At the PBEsol level, CoAuAg$_{2}$ intermetallic in Pmm2, No. 25 (AFM, alternating (100) planes) shows a density of 12.79 g/cm³ and a mean distance to the nearest neighbour of 2.722 Å.

At the PBEsol level, Mo$_{2}$Pt intermetallic in R32, No. 155 shows a density of 14.24 g/cm³, a mean distance to the nearest neighbour of 2.748 Å, a lattice constant a of 4.799 Å, a lattice constant c of 13.58 Å and a mean distance from the Mo site to its 12 nearest neighbours of 2.771 Å.

At the PBEsol level, the copper mercury zinc oxide CuHgZnO$_{3}$ in Cm, No. 8 (external pressure of 8 GPa) shows a density of 9.638 g/cm³, a mean distance to the nearest neighbour of 2.002 Å and a mean distance from the Cu site to its 4 nearest neighbours of 1.968 Å.

According to PBEsol, the tin sulfide SnS$_{2}$ in P6$_{2}$22, No. 180 has a density of 2.857 g/cm³, a mean distance to the nearest neighbour of 2.412 Å, a lattice constant a of 6.909 Å, a lattice constant c of 7.712 Å and a mean distance from the Sn site to its 4 nearest neighbours of 2.412 Å. In experiments on SnS2 (berndtite, P-3m1), the density is 4.5 g/cm³ (synthetic).

At the PBE+D3(BJ) level, PtSnSe4 in P-3m1 shows a density of 7.736 g/cm³, a mean distance to the nearest neighbour of 2.631 Å, a lattice constant a of 3.812 Å, a lattice constant c of 10.74 Å and a mean distance from the Pt site to its 6 nearest neighbours of 2.535 Å.

According to r²SCAN, face-centered cubic Pt has a density of 21.19 g/cm³, a mean distance to the nearest neighbour of 2.786 Å, a lattice constant a of 3.940 Å and a mean distance from the Pt site to its 12 nearest neighbours of 2.786 Å. Experimentally, it has a density of 21.45 g/cm³ (pure) and a = 3.92 Å (cubic).

According to LDA, wurtzite GaAs in P63mc has a density of 5.436 g/cm³, a mean distance to the nearest neighbour of 2.427 Å, a lattice constant a of 3.955 Å, a lattice constant c of 6.523 Å and a mean distance from the As site to its 4 nearest neighbours of 2.430 Å. In experiments on it, a = 3.989, c = 6.564 Å (powder). In experiments on GaAs (F-43m), the density is 5.32 g/cm³ (semi-insulating).

According to PBEsol, NaAgB$_{2}$Te$_{4}$ in I422, No. 97 has a density of 6.144 g/cm³, a mean distance to the nearest neighbour of 2.466 Å, a lattice constant a of 7.704 Å, a lattice constant c of 6.037 Å and a mean distance from the Te site to its 2 nearest neighbours of 2.282 Å.

According to PBEsol, hexagonal ScAlSe₃ (scandium aluminum selenide) in P6₃/mmc, hexagonal has a density of 4.393 g/cm³, a mean distance to the nearest neighbour of 2.541 Å, a lattice constant a of 4.122 Å, a lattice constant c of 15.87 Å and a mean distance from the Sc site to its 6 nearest neighbours of 2.745 Å.

According to PBEsol, the strontium cobalt germanide SrCo$_{2}$Ge$_{2}$ in I4/mmm, No. 139 has a density of 6.880 g/cm³, a mean distance to the nearest neighbour of 2.488 Å, a lattice constant a of 3.975 Å, a lattice constant c of 10.71 Å and a mean distance from the Sr site to its 16 nearest neighbours of 3.259 Å. Measurements on it find a = 4.071, c = 10.683 Å (powder XRD).

At the PBEsol level, Nb$_{6}$CN$_{2}$ in P$\bar{3}$1c, No. 163 shows a density of 8.274 g/cm³, a mean distance to the nearest neighbour of 2.152 Å, a lattice constant a of 5.300 Å and a lattice constant c of 9.857 Å.

According to PBE+D3(BJ), Al2SeS in P-3m1 has a density of 2.984 g/cm³, a mean distance to the nearest neighbour of 2.382 Å, a lattice constant a of 3.638 Å, a lattice constant c of 16.03 Å and a mean distance from the Al site to its 4 nearest neighbours of 2.429 Å.